DFT results

[DFT-PBEsol] WGeC2 (P-4m2): θD from elastic constants = 408.2 K
[DFT-PBEsol] tetragonal ordered Zr₀.₅Ti₀.₅C (P4/nmm, #129), superlattice period 2 + 2: θD from elastic constants = 790.1 K
[DFT-PBEsol] tetragonal Rh₃Ag (P4/mmm, #123): θD from elastic constants = 409.3 K
[DFT-PBEsol] tetragonal HfSnS₄ (I4̄, #82): θD from elastic constants = 138.1 K
[DFT-PBEsol] tetragonal ordered Cd₀.₅Zn₀.₅S (P4̄m2, #115), (001) in-plane biaxial strain of -1.2%: θD from elastic constants = 271.9 K
[DFT-PBEsol] tetragonal Cd₂ZnTe₃ (I4̄m2, #119): θD from elastic constants = 178.2 K
[DFT-PBEsol] Mg5Al3 (Amm2) (remark: doubtful): θD from elastic constants = 416.9 K
[DFT-PBEsol] cubic Ba₄SeO₃ (Pm3̄m, #221): θD from elastic constants = 272.6 K
[DFT-PBEsol] AlB2-type MoB₂: θD from elastic constants = 781.5 K [measured: MoB2 (phase not stated): Debye temperature = 534 K (calorimetric, low-temperature heat capacity)]
[DFT-PBEsol] trigonal GaBP₂ (P3m1, #156), (0001) in-plane biaxial strain of -1%: θD from elastic constants = 617.5 K
[DFT-PBEsol] alpha-GeTe: θD from elastic constants = 253.1 K [measured: Debye temperature = 215.3 K (rhombohedral, ceramic, 300 K, from elastic constants, derived from ultrasonic sound velocities)]
[DFT-PBEsol] hexagonal TiAgGa₂ (P6̄m2, #187): θD from elastic constants = 359.9 K
[DFT-PBEsol] monoclinic ordered Cd₀.₂₅Zn₀.₇₅S (Cm, #8): θD from elastic constants = 307.1 K
[DFT-PBEsol] smithsonite (ZnCO₃) (R3̄c, #167): θD from elastic constants = 557.0 K
[PET-OMat-S (machine-learned potential)] Al3NP2 (Imm2): θD from elastic constants = 605.5 K
[DFT-PBEsol] LiTaO3 (P6322): θD from elastic constants = 594.6 K [measured: LiTaO3 (trigonal, R3c): Debye temperature = 527.6 K (298 K, from elastic constants, Hill average of measured adiabatic single-crystal elastic constants)]
[DFT-PBE] bct Sn (I4/mmm, #139): θD from elastic constants = 112.5 K [measured: Sn (phase not stated): Debye temperature = 200 K (low-temperature limit)]
[DFT-PBEsol] wurtzite InN (P63mc), +2.4% biaxial strain in the (0001) plane: θD from elastic constants = 375.2 K [measured: unstrained InN (wurtzite, P63mc): Debye temperature = 660 K (calorimetric, calorimetry)]
[DFT-PBEsol] tetragonal PbTiO₃ (P4mm, #99), under 12 GPa: θD from elastic constants = 473.2 K [measured: PbTiO3 (P4mm) at ambient pressure: Debye temperature = 337 K (polycrystal, calorimetric, specific heat)]
[DFT-PBEsol] B2 ScCu (Pm-3m): θD from elastic constants = 369.7 K
[DFT-PBEsol] SiGe (P-3m1), +1% biaxial strain in the (0001) plane: θD from elastic constants = 433.0 K
[DFT-PBEsol] NiAs-type ScTe: θD from elastic constants = 293.6 K
[DFT-PBEsol] tetragonal NbRuCo₂ (P4/mmm, #123): θD from elastic constants = 519.7 K
[DFT-PBEsol] trigonal PdAuSnSb (P3m1, #156): θD from elastic constants = 203.9 K